Calculated properties

r²SCAN run on orthorhombic GeNi, under uniaxial strain of +3% in the [010] direction, other dimensions fixed (remark: doubtful) finished: energy relative to the unstrained cell = 7.324 meV/atom
r²SCAN run on GeO₇SiSnTi (P1, no. 1) (remark: without LO-TO splitting) finished: highest zone-center phonon = 940 cm⁻¹
PBEsol run on beta-AuTi₃ finished: volume = 16.0 Å³ per atom; vs experiment: volume = 16.54 Å³/atom (diffraction)
HSE06 run on AgAlLa₄ (P4/mmm, no. 123) finished: volume = 31.6 Å³ per atom